compound; space group; case; measured; functional; remark; result
Au3Co2; R-3m, rhombohedral; -; -; MACE-MPA-0 (machine-learned potential); -; atomic volume 16 Å^3/atom
Bi2Te2Se; -; nanosheet; -; LDA; -; electron effective mass 0.08 m0
PbHf2SiO8; I-4m2, tetragonal; -; -; revPBE; -; calculated E_g^dir 2.298 eV
ordered HfS0.5SeTe0.5; P3m1, trigonal; -; -; rev-vdW-DF2; -; formation energy from the elements -1.1 eV per atom
CuLaO2; P3m1, trigonal; -; -; RPBE; -; electronic density of states at the Fermi level N(E_F) 0.136 states/eV per atom
La3Si2; P4/mbm, tetragonal; -; -; r²SCAN; -; formation energy from the elements -0.7 eV per atom
TlZn3PAs2; P-6m2, hexagonal; -; -; PET-OMAD-S (machine-learned potential); -; atomic volume 21 Å^3/atom
MnNi; R-3m, rhombohedral; +3% equibiaxial strain in (0001); -; GGA-PBE; -; "electronic density of states near the Fermi level (within about 0.2 eV) 1.701 states/eV per atom; Fermi velocity averaged over the Fermi surface 2.721 10⁵ m/s"
BaHg2Si2S7; Pc; -; -; GGA-PBEsol; -; average distance from the S site to its first coordination shell 2.201 angstrom
V2ZnO6; C2, monoclinic; +1.5% equibiaxial strain in (001); -; GGA-PBE; doubtful: it includes the strain energy of another functional's geometry; strain energy -2.489 meV/atom
CoNiGeSi; Pmc21; -; -; PET-MAD-S 1.6 (machine-learned potential); -; atomic volume 12 Å^3/atom
MnAu2ScO4; P-3m1, trigonal; -; -; MACE-MPA-0 (machine-learned potential); without LO-TO splitting; top zone-centre optical mode 615 cm-1
ZnMg2O3; Pmmm, orthorhombic; at 1.5 GPa; -; GGA-PBEsol; -; "longest O bond length in the first coordination shell 2.128 angstrom; dilatation ΔV/V -0.861 %"
CsYHgSe3; Cmcm; -; -; r²SCAN; -; reciprocal of the direction-averaged inverse hole effective mass 0.492 m0
Mg2SiO4; P-3m1, trigonal; at 7.5 GPa; -; MACE-MPA-0 (machine-learned potential); -; enthalpy with the Pnma phase taken as zero 71.80 meV/atom
CdC2Se2; Pc, monoclinic; -; -; GGA-PBEsol; doubtful; electronic density of states near the Fermi level (within about 0.2 eV) 0.073 states/eV per atom
MoReSe4; -; sheet, on the lattice of MoReS4; -; LDA; -; electronic density of states near the Fermi level (within about 0.2 eV) 0.371 states/eV per atom
SbNbC2; -; sheet, +2.4% uniaxial strain in its plane, at right angles to a shortest lattice vector; -; GGA-PBE; -; electron effective mass 0.27 m0
ordered Ga0.2Al0.8P0.2As0.8; R3m, rhombohedral; -; -; GGA-PBE; -; atomic volume 23 Å^3/atom
Sc2GeTiO7; Cm, monoclinic; fixed Sc2GeSiO7 cell; -; r²SCAN; -; calculated bandgap 4.8 eV
BiLi6As; P4/mmm, tetragonal; -; -; GGA-PBEsol; -; frequency of the lowest Γ-point optical mode (negative values denote imaginary frequencies) 38.46 cm-1
ordered Zr0.25Ti0.75Si; Pm, monoclinic; -; -; LDA; doubtful: it includes the strain energy of another functional's geometry; formation energy from the elements -0.9 eV per atom
CaLi2GeO4; I-42m, tetragonal; -; volume = 10.89 Å³/atom (diffraction); SevenNet-l3i5 (machine-learned potential); -; atomic volume 11 Å^3/atom
orthorhombic SnTi3; -; +2% axial strain along [010] at fixed cross-section; -; PET-OMat-S (machine-learned potential); -; "strain energy 3.470 meV/atom; tension-positive uniaxial stress 3.087 GPa"
willemite-II Si3N4; -; at 20 GPa; Si3N4 (amorphous) at ambient pressure: band gap = 5.0 eV (298 K); HSE; -; calculated bandgap 5.6 eV
ordered Ba0.5Sr0.5ZrO3; P4/mmm, tetragonal; under +3.6% shear between [100] and [001]; -; MACE-MPA-0 (machine-learned potential); -; "strain energy 4.444 meV/atom; shear stress 2.621 GPa"
Zn3Mn; P4/mmm, tetragonal; -; Zn3Mn (α): ordered moment = 2.5 μB (for Mn, neutron diffraction); LDA; -; "electronic density of states near the Fermi level (within about 0.4 eV) 0.395 states/eV per atom; largest on-site spin moment 2.892 μB"
Al3Ga2In2Sb7; I-4m2, tetragonal; -; -; GGA-PBE; -; atomic volume 32 Å^3/atom
ordered Na0.5Li0.5NbO3; R3, rhombohedral; at 8 GPa; -; GGA-PBEsol; -; "unit-cell edge length a 5.222 angstrom; c-axis lattice parameter 13.54 angstrom; mass per unit volume 4.855 g/cm3; mean distance to the closest neighbouring atom 1.934 angstrom; d_min(Li–first shell) 2.078 angstrom; dilatation ΔV/V -5.979 %"
wurtzite CdTe; -; -; CdTe (F-43m): volume = 34.01 Å³/atom (diffraction); MACE-MPA-0 (machine-learned potential); -; atomic volume 37 Å^3/atom
Zr2Nb3N5; I4/mmm; -; -; GGA-PBEsol; -; "unit-cell edge length a 3.148 angstrom; c-axis lattice parameter 22.23 angstrom; mass per unit volume 8.009 g/cm3; mean distance to the closest neighbouring atom 2.187 angstrom"
ZrO2; P42/nmc; +1.5% uniaxial strain along [110]; ZrO2 (tetragonal, P42/nmc): smallest direct gap = 5.87 eV (film, nanostructure, 5 nm layers in Al2O3 nanolaminate, Al2O3 absorption subtracted, optical transmission and reflection); GGA-PBEsol; -; calculated E_g^dir 3.999 eV